Simulation summary

GFN1-xTB (tight binding) gives wurtzite InN [P63mc] a volume per atom of 17.4 Å³/atom. In experiments on InN (P63mc), the volume is 15.39 Å³/atom (diffraction).

DFT (PBEsol) gives O4Sb2Se [C2/m] (at 6 GPa) (remark: doubtful) a volume per atom of 20.2 Å³/atom.

DFT (PBEsol) gives AsGaP2Sb2 [P3m1] a volume per atom of 27.4 Å³/atom.

EAM (force field) gives Co3Mo3Ta2 [Amm2] (at 2.5 GPa) a volume per atom of 14.4 Å³/atom.